When TaNbO5 (space group Pmm2) is calculated with r²SCAN, the lattice constant a is 3.833 Å, the lattice constant b is 12.98 Å, the lattice constant c is 3.920 Å, the density is 6.025 g/cm³ and the mean distance to the nearest neighbour is 1.879 Å.
We ran SevenNet-l3i5 (machine-learned potential) on tetragonal HfAl₂BaO₆ (space group I4̄2m) (remark: without LO-TO splitting) and found that its highest zone-center phonon frequency is 672 cm⁻¹.
We ran GGA-PBEsol on cubic indium nitride (ε_biax = -2.4% in the (001) plane) and found that its density is 7.054 g/cm³, its mean distance to the nearest neighbour is 2.145 Å, its shortest distance from N to its first shell of neighbours is 2.145 Å, its longest distance from N to its first shell of neighbours is 2.145 Å and its strain normal to the (001) plane is 3.132 %. Experiment gives unstrained InN (cubic, F-43m) a density of 6.97 g/cm³ (X-ray).
We ran PET-OMat-S (machine-learned potential) on Ac2ZnGe (space group Fm-3m) and found that its bulk modulus is 44 GPa.
When NiFe (space group Pm-3m) is calculated with optB88-vdW, the density of states within about 0.2 eV of the Fermi level is 1.577 states/eV per atom, the spin polarisation near the Fermi level is -82.17 % and the largest spin moment on one atom is 2.734 μB. Experiment gives NiFe (alloy, Fm-3m) an ordered moment of 2.6 μB (for Fe, neutron diffuse scattering).
We ran GGA-PBEsol on tetragonal TiTa₂C₃ (space group I4/mmm) and found that its density is 11.57 g/cm³, its mean distance to the nearest neighbour is 2.165 Å, its lattice constant a is 3.114 Å, its lattice constant c is 13.19 Å and its mean distance from the Ti site to its 6 nearest neighbours is 2.194 Å.
We ran LDA on antifluorite potassium selenide and found that its mean electron effective mass is 0.30 electron masses.
We ran HSE06@PBE on sinoite (disilicon dinitride oxide) (uniaxially strained by +0.5% along [001]) and found that its calculated band gap is 6.36 eV.
We ran GGA-PBE on Li3La (space group Fm-3m) and found that its density is 2.546 g/cm³, its mean distance to the nearest neighbour is 3.234 Å, its lattice constant a is 7.469 Å and its mean distance from the Li site to its 8 nearest neighbours is 3.234 Å.
When orthorhombic Co₂CuO₂S₂ (space group Imma) (uniaxially strained by +0.5% along [001]) is calculated with SevenNet-0 (machine-learned potential) (remark: doubtful: it relaxed to a cell whose proportions differ from the given one's by over 8%), the energy relative to the unstrained cell is 0.112 meV/atom and the uniaxial stress, positive in tension is 0.604 GPa.
We ran GGA-PBEsol on 4H-SiC (space group P63mc) and found that its volume is 10.3 Å³ per atom. In experiments on SiC (R3m), the volume is 10.35 Å³/atom (diffraction).
We ran SevenNet-0 (machine-learned potential) on orthorhombic SnSi₂Ge₃ (space group Imm2) (uniaxially strained by +1% along [001]) and found that its lowest optical phonon at the zone centre (negative if imaginary) is 67.33 cm⁻¹.
We ran BLYP on tetragonal gallium phosphate (space group I4̄) and found that its mean electron effective mass is 0.59 electron masses.
We ran rev-vdW-DF2 on trigonal SnZrHfS₆ (space group P3m1) and found that its density of states within about 0.2 eV of the Fermi level is 0.400 states/eV per atom.
When rhombohedral GaAl₃S₆ (space group R3) (uniaxially strained by +1.5% along [0001]) is calculated with GGA-PBE, the static dielectric constant is 19.2.
We ran LDA on rutile tin dioxide (+3.6% shear, axes [001] and [100]) and found that its lowest optical phonon at the zone centre (negative if imaginary) is 98.61 cm⁻¹.
We ran MACE-MPA-0 (machine-learned potential) on trigonal CrWMoN₃ (space group P3m1) and found that its bulk modulus is 381 GPa.
When Ir2Cl3Br3 (space group Pm) is calculated with LDA, the mean electron effective mass is 1.25 electron masses.
We ran GGA-PBEsol on cubic FeHfSe (space group F4̄3m) (uniaxially strained by +2.4% along [111]) and found that its density of states at the Fermi level is 0.104 states/eV per atom, its energy relative to the unstrained cell is 4.632 meV/atom and its uniaxial stress, positive in tension is 3.901 GPa.
When rhombohedral lithium niobate (space group R3m) is calculated with GLLB-SC, the calculated band gap is 5.08 eV. In the lab, LiNbO3 (R3c) shows an optical gap of 3.78 eV (single crystal, indirect, non-reduced crystal, optical absorption).
When cubic calcium sulfate (space group F4̄3m) (uniaxially strained by -1% along [111]) is calculated with GGA-PBE, the lattice constant a is 8.520 Å, the density is 1.462 g/cm³, the mean distance to the nearest neighbour is 1.603 Å, the shortest distance from O to its first shell of neighbours is 1.482 Å, the longest distance from O to its first shell of neighbours is 1.483 Å and the mean transverse strain is 0.403 %. When unstrained CaSO4 (CaSO4 II (anhydrite), Cmcm) is measured, the density is 2.96 g/cm³.
We ran GGA-PBEsol on orthorhombic Ni₄GeSi (space group Pmc2₁) (ε_biax = -0.8% in the (100) plane) and found that its density of states within about 0.4 eV of the Fermi level is 0.435 states/eV per atom, its energy relative to the unstrained cell is 1.289 meV/atom and its mean in-plane stress, positive in tension is -2.326 GPa.
When rhombohedral RuTi (space group R3̄m) is calculated with SevenNet-0 (machine-learned potential), the formation energy is -0.43 eV per atom. When RuTi (Pm-3m) is measured, the formation enthalpy is -154 kJ/mol, or -0.798 eV per atom (by calorimetry).
When tetragonal magnesium ferrite (space group I4₁/amd) (uniaxially strained by -2.4% along [100]) is calculated with GGA-PBEsol, the lattice constant c is 8.718 Å, the density is 4.475 g/cm³, the mean distance to the nearest neighbour is 1.982 Å, the shortest distance from O to its first shell of neighbours is 1.973 Å, the longest distance from O to its first shell of neighbours is 2.067 Å and the mean transverse strain is 0.699 %. Experiment gives unstrained MgFe2O4 (cubic, Fd-3m) a density of 4.5 g/cm³.
When In3AlSb4 (space group Pm) (+1% uniaxial strain along [100]) is calculated with GGA-PBE, the longest distance from Al to its first shell of neighbours is 2.762 Å and the mean transverse strain is -0.252 %.
When orthorhombic VZr₂HfN₄ (space group Pmm2) is calculated with PET-OMat-S (machine-learned potential) (remark: without LO-TO splitting), the highest zone-center phonon frequency is 566 cm⁻¹.
We ran r²SCAN on monoclinic AlNiF₅ (space group C2/m) ((001)-plane biaxial strain: +1.6%, cell clamped out of plane) and found that its net magnetic moment is 0.00 μB per atom.
We ran r²SCAN on rhombohedral AlLaSc₂O₆ (space group R3) and found that its elastic constant C33 is 255.8 GPa, its elastic constant C44 is 61.31 GPa, its Poisson's ratio (Hill average) is 0.314, its longitudinal speed of sound in a polycrystal is 7.385 km/s, its transverse speed of sound in a polycrystal is 3.845 km/s and its elastic Debye temperature is 559.7 K.
When tetragonal AuLi₃F₄ (space group I4/mmm) is calculated with GGA-PBE (remark: without LO-TO splitting), the highest zone-center phonon frequency is 533 cm⁻¹.
When cubic perovskite CaHfO3 (space group Pm-3m) (at 6 GPa) is calculated with HSE06@PBE, the calculated smallest direct gap is 5.946 eV.
When YGa2N3 (space group P-3m1) (on the lattice of YSc2N3) is calculated with LDA (VWN)+SOC, the calculated band gap is 0.64 eV.
We ran SevenNet-l3i5 (machine-learned potential) on monoclinic AlNbO4 (space group C2/m) (-3% biaxial strain in the (001) plane) and found that its volume is 11.8 Å³ per atom.